Calculated properties

formula & symmetry & system & theory & remark & result & lab value \\
\hline
Ge3Si & P-4m2 & under biaxial strain of +3% in the (001) plane & DFT-r2SCAN & - & atomic volume 23 Å³/atom & - \\
fcc lanthanum trihydride & - & - & SCAN & - & atomic volume 11 Å³/atom & - \\
Ge2TaTi & P4/mmm & - & DFT-PBE & doubtful & mean Fermi speed 4.126 10⁵ m/s & - \\
pyrite FeS2 & Pa-3 & at 10 GPa & DFT-PBEsol & doubtful: the gap is so narrow that the bands may be inverted & effective mass of electrons 0.32 mₑ & - \\
V3Co & Pm-3n & - & MACE-MPA-0 (machine-learned potential) & - & atomic volume 12 Å³/atom & - \\
layered perovskite strontium orthotitanate & - & under biaxial strain of -1% in the (001) plane & DFT-PBE & - & direction-averaged hole mass m_h (harmonic mean) 1.460 mₑ & - \\
L12 LaPd3 & Pm-3m & - & PET-OMAD-S (machine-learned potential) & - & bulk modulus K 235 GPa & - \\
B1 lanthanum monoselenide & - & - & DFT-r2SCAN & - & atomic volume 28 Å³/atom & volume = 27.82 Å³/atom (diffraction) \\